Simulation summary

* trigonal GaB$_{2}$P$_{3}$ (P3m1, trigonal): vdW-DF3-opt2 softest optical mode frequency at q = 0 (negative if unstable) 104.7 cm^-1
* tetragonal Pt$_{2}$SSe (P$\bar{4}$m2, tetragonal), ε_[110] = -1%, uniaxial: PET-OMAD-S (machine-learned potential) softest optical mode frequency at q = 0 (negative if unstable) 96.08 cm^-1
* tetragonal zircon BiVO4 (I41/amd), +3% uniaxial strain along [001]: PBEsol softest optical mode frequency at q = 0 (negative if unstable) 53.41 cm^-1, orientation-averaged phonon thermal conductivity at 300 K 1.580 W/(m·K), κ$_{L}$ (⊥ c, 300 K) 1.454 W/(m·K), c-axis lattice thermal conductivity at 300 K 1.831 W/(m·K), average κ$_{L}$ at 300 K (isotopically pure) 1.580 W/(m·K); vs measured: unstrained BiVO4 (C2/c): thermal conductivity = 1.74 W/(m K) (polycrystal, 96% dense, 295 K, laser flash diffusivity with DSC heat capacity)
* tetragonal Sn$_{2}$Si$_{3}$C$_{4}$Ge (I$\bar{4}$m2, tetragonal): PBEsol softest optical mode frequency at q = 0 (negative if unstable) 88.52 cm^-1
* trigonal Hf$_{3}$Se$_{4}$Te$_{2}$ (P$\bar{3}$m1, trigonal): rVV10 softest optical mode frequency at q = 0 (negative if unstable) 17.66 cm^-1
* trigonal Al$_{2}$Hg$_{2}$CaBa (P$\bar{3}$m1, trigonal): HSE06 softest optical mode frequency at q = 0 (negative if unstable) 56.84 cm^-1
* CsLaSe2O8 (P-3m1): BEEF-vdW softest optical mode frequency at q = 0 (negative if unstable) -56.09 cm^-1
* monoclinic Au$_{2}$Pt (C2/m, monoclinic), ε_[100] = +2.4%, uniaxial: EAM (force field) softest optical mode frequency at q = 0 (negative if unstable) 66.23 cm^-1
* Sn7Si (R3m): r²SCAN softest optical mode frequency at q = 0 (negative if unstable) 31.50 cm^-1
* tetragonal ZnMgAu$_{2}$As$_{2}$ (P$\bar{4}$m2, tetragonal): HSE12s softest optical mode frequency at q = 0 (negative if unstable) -43.80 cm^-1
* cubic Pt$_{3}$CoSi$_{8}$ (Pm$\bar{3}$m, cubic): MACE-MPA-0 (machine-learned potential) softest optical mode frequency at q = 0 (negative if unstable) 63.13 cm^-1
* monoclinic GaNaAs (C2/m, monoclinic), [001]–[010] shear strain: +1.12%: PET-MAD-S 1.6 (machine-learned potential) softest optical mode frequency at q = 0 (negative if unstable) 83.79 cm^-1